Simulation summary

With PBEsol, we obtain for ScInGa2N4 (space group P3m1, no. 156) (under an applied pressure of 4.5 GPa) a min. optical phonon freq. at Γ (imag. as negative) of 73.18 cm⁻¹, a lattice thermal conductivity (κ_xx + κ_yy + κ_zz)/3 at 300 K of 50.23 W/(m·K), a phonon thermal conductivity κ_ph in the plane normal to c at 300 K of 62.49 W/(m·K), a κ_L along the c axis at 300 K of 25.70 W/(m·K) and an average lattice thermal conductivity of the isotopically pure crystal at 300 K of 52.54 W/(m·K).
With HSE06, we obtain for vanadium disulfide (space group P63mc, no. 186) a magnetic moment per atom of 0.33 μB per atom.
Calculations on LaTi2TaO8 (space group I-4m2) with r2SCAN (remark: without LO-TO splitting) yield an ω_max(Γ) of 875 cm⁻¹.
With LDA, we obtain for Ca6AgAuIn4 (space group I4/mmm, no. 139) a density of states within about 0.4 eV of the Fermi energy of 0.519 states/eV per atom.
With SG4, we obtain for CsKSe (space group P42/mmc, no. 131) (cell parameters taken from CsKS) a min. optical phonon freq. at Γ (imag. as negative) of 48.92 cm⁻¹.
Calculations on Al6As5Sb (space group P3m1) (-3% biaxial strain in the (0001) plane) with PBEsol (remark: doubtful: the gap is so narrow that the bands may be crossed or inverted) yield a calculated min. direct gap of 0.690 eV.
With AM05, we obtain for Mn2InSn (space group P4/mmm) (remark: not the ground state) a magnetic moment per atom of 1.47 μB per atom.
Calculations on Ta2PtAg3 (space group R-3m) with r2SCAN yield a formation energy of 0.45 eV atom⁻¹.
Calculations on SnSeTe (space group P-3m1) (on the lattice of TiSeTe) with optB88-vdW yield a density of states within about 0.2 eV of the Fermi energy of 0.445 states/eV per atom.
With PBEsol, we obtain for Zr2ZnN (space group R-3m, no. 166) a Debye characteristic temperature from elastic data of 387.9 K.
With HSE06+D3, we obtain for SiBiS3 (space group P-31m, no. 162) an atomic volume of 25.0 Å3/atom.
With PET-MAD-S 1.6 (machine-learned potential), we obtain for MoRuCu (space group I4mm, no. 107) (remark: without LO-TO splitting) an ω_max(Γ) of 245 cm⁻¹.
Calculations on NaRhBr6 (space group R-3, no. 148) with LDA (remark: doubtful: it includes the strain energy of another functional's geometry) yield a formation energy of -0.81 eV atom⁻¹.
With LDA, we obtain for PdPt2Bi2 (space group R-3m, no. 166) (-1% isotropic strain within the (0001) plane) an atomic volume of 20.4 Å3/atom.
Calculations on K2NaIrH6 (space group Fm-3m, no. 225) (-0.8% isotropic strain within the (110) plane) with PBEsol yield a ΔE vs. the undeformed cell of 0.365 meV atom⁻¹ and an average in-plane stress (tensile positive) of -0.581 GPa.
Calculations on rubidium hexachlorozirconate (space group P-3m1, no. 164) with PET-OMat-S (machine-learned potential) yield an atomic volume of 31.2 Å3/atom. In experiments on Rb2ZrCl6 (Fm-3m), the volume is 29.29 Å³/atom (diffraction).
Calculations on TaGe (space group I41md, no. 109) with r2SCAN (remark: without LO-TO splitting) yield an ω_max(Γ) of 256 cm⁻¹.
Calculations on CsLiGeF6 (space group P312, no. 149) (-3% isotropic strain within the (0001) plane) with PBEsol (remark: without LO-TO splitting) yield an ω_max(Γ) of 596 cm⁻¹.
With r2SCAN, we obtain for Al4GeHfO10 (space group Amm2) (at 10 GPa) (remark: without LO-TO splitting) an ω_max(Γ) of 947 cm⁻¹.
With mBJ, we obtain for CsIrTe2 (space group R-3m, no. 166) an electron effective mass m* of 0.32 mₑ.
Calculations on In4PAsBi2 (space group P-42m, no. 111) with SG4 yield an atomic volume of 31.8 Å3/atom.
Calculations on Cs2PbCl2At2 (space group I4/mmm) with HSE06 yield an atomic volume of 46.5 Å3/atom.
Calculations on Ta2WVP4 (space group P-6m2, no. 187) with WC yield a density of states within about 0.2 eV of the Fermi energy of 0.365 states/eV per atom.
With PBEsol, we obtain for HfZrC (space group Pmn21, no. 31) a min. optical phonon freq. at Γ (imag. as negative) of 47.86 cm⁻¹, an electron-phonon coupling constant λ of 0.337 and an electronic mean free path at T = 300 K of 5.920 nm.